DFT results

r²SCAN+rVV10 gives hexagonal ZrPd2In in P63/mmc a cell volume per atom of 18.4 Å³ per atom.
PBEsol gives tetragonal Ca2LaGaN in P4/mmm a cell volume per atom of 23.0 Å³ per atom.
LC-ωPBE gives tetragonal Al2AsBi in I-42d a cell volume per atom of 25.8 Å³ per atom.
BLYP predicts that rhombohedral Mg2Pb3S3Se2 in R-3m has a cell volume per atom of 26.2 Å³ per atom.
r²SCAN+SOC gives orthorhombic Mg2Zn4S5Se in Pmm2 a cell volume per atom of 17.1 Å³ per atom.
LDA+U predicts that 2H-AuAlO2 has a cell volume per atom of 10.8 Å³ per atom.
LDA gives orthorhombic LuCu4Ga in Cmmm a cell volume per atom of 13.9 Å³ per atom.
rev-vdW-DF2 predicts that cubic MnTe in F-43m has a cell volume per atom of 31.2 Å³ per atom. Experimentally, MnTe (P63/mmc) has a volume of 26.62 Å³/atom (diffraction).